First-principles data

Q: What does HSE06 hybrid DFT give for a sheet of Bi4Se3Te3 (remark: doubtful)?
A: The electron affinity (EA) is 4.5 eV.

Q: What does GGA-PBE give for Sn2Pd3Ge in R-3m, #166?
A: The theoretical density is 9.341 g cm⁻³, the mean nearest-neighbour distance is 2.695 Å, the cell length a is 5.716 Å, the unit-cell parameter c is 11.86 Å and the mean Sn-site bond distance (CN = 16) is 3.222 Å.

Measurements on NaSbTe2 (alloy, Fm-3m) find a band gap of 0.47 eV.
Task: estimate the r2SCAN meta-GGA result for NaSbTe2 in R-3m, #166.
Answer: calculated electronic band gap 1.0 eV

Task: estimate the MACE-MPA-0+D3(BJ) (machine-learned potential) result for LiAgO in I4/mmm, #139 (remark: without LO-TO splitting).
Answer: maximum zone-center phonon frequency (no LO-TO splitting) 688 cm-1